First-principles data

With MACE-MPA-0 (machine-learned potential), we obtain for Hf4Nb2CN5 (P-3m1, no. 164) a bulk elastic modulus of 289 GPa. With vdW-DF-cx, we obtain for Zr2WTiSe8 (P2/m, no. 10) (remark: doubtful: it includes the strain energy of another functional's geometry) an enthalpy of formation of -1.04 eV per atom. With r2SCAN+rVV10, we obtain for a sheet of Sn2SSe3 (Pm, no. 6) (1 ML) (remark: doubtful) a VBM depth below vacuum of 6.43 eV. With DFT-PBEsol, we obtain for RuIrO4 (Cmmm) a min. optical phonon freq. at Γ (imag. as negative) of 187.3 cm⁻¹. With DFT (LDA), we obtain for tantalum replacing tungsten in C11b tungsten silicide (1-in-9 doping, with -3.6% equibiaxial strain parallel to (001)) a density of states N(E) averaged over approximately E_F ± 0.4 eV of 0.183 states/eV per atom. Calculations on Sb4Se3SI4 (Pm, no. 6) with DFT-PBEsol (remark: doubtful: the cell and its end members may not have kept one structure) yield an energy of mixing ΔE_mix (reference states: SbSI and SbSeI, both in space group P21/m) of 1.035 meV per atom. With DFT-PBE, we obtain for N substituting for C in CrCTe (Pmn21) (25% N) a density of states N(E) averaged over approximately E_F ± 0.4 eV of 0.430 states/eV per atom, a spin polarization P close to the Fermi level of 56.08 %, a cell spin magnetic moment of 9.756 μ_B and a maximum atom-resolved spin moment of 2.232 μ_B. With rSCAN, we obtain for vanadium replacing tantalum in TaNbP2 (P-6m2, no. 187) (1 of 9 replaced) a density of states N(E) averaged over approximately E_F ± 0.4 eV of 0.229 states/eV per atom. Calculations on W3MoTe2Se6 (Pm, no. 6) with DFT-PBE (remark: doubtful: it includes the strain energy of another functional's geometry) yield an energy of mixing ΔE_mix (reference states: W3MoTe8 and W3MoSe8, both in space group Pm) of -12.63 meV per atom. With DFT-PBE, we obtain for a sheet of SnBiSbTe4 an E_vac − E_CBM of 4.34 eV. Calculations on Ta2Nb2TiC5 (Cm, no. 8) with DFT-PBE yield a density of states N(E) averaged over approximately E_F ± 0.4 eV of 0.323 states/eV per atom. Calculations on a neutral lithium interstitial in hafnium zirconate (HfZrO4) (Pmma, no. 51) (24-atom supercell) with DFT-PBEsol yield a maximum atomic displacement in the host lattice of 0.329 Å. Calculations on a neutral zirconium-site vacancy (site 1 of 3) in Zr5CN4 (R-3m, no. 166) (30-atom supercell) with DFT-PBEsol yield an average nearest-neighbor outward relaxation at the defect site of 0.108 Å and a maximum atomic displacement in the host lattice of 0.118 Å. Calculations on gallium replacing iron in FeCoSi4 (R-3m, no. 166) (1 of 4 replaced) with DFT-PBEsol (remark: doubtful: it includes the strain energy of another functional's geometry) yield a substitution energy of 1.51 eV. With HSE06@PBE, we obtain for the (100) face of tantalum(V) oxide (Ta2O5) (Cmmm, no. 65) (t_film = 5.8 Å) a VBM depth below vacuum of 7.32 eV. Calculations on a neutral chlorine-site vacancy in vacancy-ordered double perovskite rubidium chloroplatinate (vs. pure elements, 36 atoms/cell) with DFT-PBE yield a formation energy of 1.62 eV. Calculations on the (11-20) face of gallia (Ga2O3) (R-3, no. 148) (t_film = 7.6 Å) with RPBE (remark: doubtful: it includes the strain energy of another functional's geometry) yield a surface energy per unit area of 0.91 J/m². Calculations on the (001) surface of NaBiO2 (P21/m) (6.5 Å film) with DFT-PBE (remark: doubtful: the cells may differ in a second way, such as a distortion that only some of them made, so their differences needn't come from the stated change) yield a calculated band-gap energy of 2.16 eV. With GFN1-xTB (tight binding), we obtain for WMoS2Se2 (P-6m2) (remark: doubtful: it relaxed to a cell whose proportions differ from the given one's by over 8%) a calculated maximum bandgap in the neighbourhood of the Fermi energy of 0.526 eV and a calculated HOMO-LUMO energy gap ΔE_HL of 0.526 eV. Experimentally, WMoS2Se2 (alloy, P63/mmc) has an optical gap of 1.74 eV (nanostructure, UV-Vis absorbance). Calculations on a (10-10) film of molybdenum monocarbide (MoC) (thickness of about 8 Å, with substitution of the outermost C by As) with RPBE yield a work function Φ of 4.78 eV. With PBE+D3, we obtain for a neutral O vacancy (site 3 of 4) in MgZn5O6 (R3) (24-atom cell, from the pure elements) (remark: doubtful: it includes the strain energy of another functional's geometry) a formation energy of 3.84 eV. Calculations on a neutral Sc vacancy in MgScGaO4 (R3m) (28-atom cell) with DFT-PBEsol yield a cell spin magnetic moment of 3.001 μ_B and a maximum atom-resolved spin moment of 0.517 μ_B. With DFT-PBEsol, we obtain for the (010) face of Ca3Au (Pnma, no. 62) (t_film = 4.9 Å) a work function Φ of 2.56 eV. Calculations on a sheet of Ge2Si (I4/mmm) (1 layer) with LDA (VWN) (remark: doubtful) yield a density of states N(E) averaged over approximately E_F ± 0.2 eV of 0.450 states/eV per atom.